DFT results

| compound | space group | system | method | remark | conduction band minimum below the vacuum level [eV] | observed |
|---|---|---|---|---|---|---|
| rock-salt sodium bromide(001) slab | Fm3̄m, no. 225 | 8.9 Å thick | PBE+D3 | - | 2.05 | NaBr (Fm-3m): electron affinity 0.4 eV (experimental parameter quoted from the review by Poole et al.) |
| ordered GaP₀.₅As₀.₅(110) slab | Pmc2₁, no. 26 | 6.9 Å thick | RPBE | - | 3.53 | - |
| Mo1 Se1 Te1 | P6₃mc, no. 186 | 2D slab, thickness 1 layer | r2SCAN meta-GGA | doubtful | 3.39 | - |
| 3R-tungsten disulphide | R3m, no. 160 | 2D slab, thickness of 2 layers | r²SCAN+rVV10 | doubtful | 3.91 | - |
| ordered ZrSe₁.₅S₁.₅ | Pm, no. 6 | 2D slab, thickness of 2 layers | DFT-LDA | doubtful | 5.17 | - |
| β-Ga2O3 | C2/m | (100) surface, 17.9 Å film | PBEsol+D3(BJ) | - | 4.93 | electron affinity 4 eV (single crystal, (100) face, photoemission spectroscopy) |
| CrOCl | Pmmn | sheet, 1 layer | r²SCAN+rVV10 | - | 4.79 | - |
| wurtzite MgTe | P63mc | (11-20) surface, 9.1 Å film | DFT (PBEsol) | - | 3.27 | - |
| S1 Se1 Zr1 | P3m1, no. 156 | 2D slab, thickness of 3 layers | PBE+D3(BJ) | - | 5.29 | - |
| ordered Hf₀.₅Ti₀.₅O₂(100) slab | I4̄m2, no. 119 | 3.9 Å thick | PW91 | - | 3.57 | - |
| ordered Ge₀.₅Si₀.₅O₂(001) slab | P2₁, no. 4 | 21.1 Å thick | PBE0@PBE | - | 4.30 | - |
| Al4 Ga2 Se3 Te3 | - | Pb_Ga (next to 1 Al and 3 Se) in a sheet, doped with 25% lead | HSE06 hybrid DFT | doubtful | 4.30 | - |
| CuPt-ordered In₀.₅Ga₀.₅As(112̄0) slab | - | 8.3 Å thick | PW91 | - | 3.95 | - |
| boron antimonide | - | Ge_B in a sheet, substituted fraction x = 1/16 | DFT (PBE) | - | 4.58 | - |
| La1 Lu1 N2(110) slab | P4/mmm, no. 123 | 12.4 Å thick | DFT-LDA | doubtful: the k-points may have missed a band edge, or a crossing of bands | 2.79 | - |
| H2Al2SO3 | - | neutral Al vacancy (4-fold site) in a sheet, 32-atom cell | DFT (PBEsol) | - | 5.61 | - |